DFT results

Formula & Space group & Case & measured & Method & Remark & Result \\
\hline
monoclinic ordered MgGe$_{0.5}$Si$_{0.5}$N$_{2}$ & Pc & C on the N site (site 3 of 4), substitution level 1/16 & - & DFT-PBE & - & lattice constant a 5.174 Å; b-axis lattice constant 5.426 Å; cell length c 8.366 Å; avg. dopant–NN distance (4 neighbors) 2.019 Å; relative change in volume per atom 1.177 % \\
tetragonal CoTa$_{2}$O$_{6}$ (cobalt tantalate) & P4$_{2}$/mnm & (001) facet, 18.0 Å thick & - & DFT (r2SCAN) & - & E$_{vac}$ − E$_{VBM}$ 5.96 eV \\
rhombohedral PbSSnTe(11$\bar{2}$0) surface & R3m & 6.6 Å thick & - & PET-OMat-S (machine-learned potential) & - & surface energy per unit area 0.36 J/m² \\
Fe2PtPd & P4/mmm & (110) surface, 7.7 Å film & - & DFT-PBE & - & workfunction 4.72 eV \\
KO3Br & R3m & (11-20) surface, 18.1 Å film & - & DFT-PBE & - & calculated bandgap 4.12 eV \\
tetragonal N$_{3}$TiZr$_{2}$(110) surface & I4/mmm & 6.8 Å thick & - & DFT-PBE & - & surface energy per unit area 1.26 J/m² \\
InGaS2 & R3m & sheet, 2 layers & - & DFT (LDA) & doubtful & electron affinity 5.17 eV \\
Janus SSeSn & P3m1 & free-standing 2D crystal, thickness 1 layer & SSeSn (alloy, P-3m1): band gap = 1.59 eV (nanostructure, diffuse reflectance) & r2SCAN+D3(BJ) & - & calculated bandgap 1.22 eV \\
tetragonal O$_{6}$Pb$_{2}$SnZr & P4mm & - & - & MACE-MPA-0+D3(BJ) (machine-learned potential) & - & volume per atom 14.4 Å³/atom \\
4H-SnS2 & P63mc & sheet, 2 layers & SnS2 (P-3m1): electron affinity = 4.16 eV (single crystal, 300 K, slight surface contamination, possible band bending, XPS and IPES) & PBE+D3(BJ) & - & electron affinity 5.26 eV \\
LaPtIn & P-62m & (10-10) surface, 20.2 Å film & - & DFT-PBE & - & workfunction 2.93 eV \\
Pt3PdGeSi3 & Pm & Sb substituting for Si (next to 1 Pd, 5 Pt and 2 Si), 1 in 12 & - & SevenNet-0 (machine-learned potential) & - & ΔE$_{sub}$ 0.38 eV \\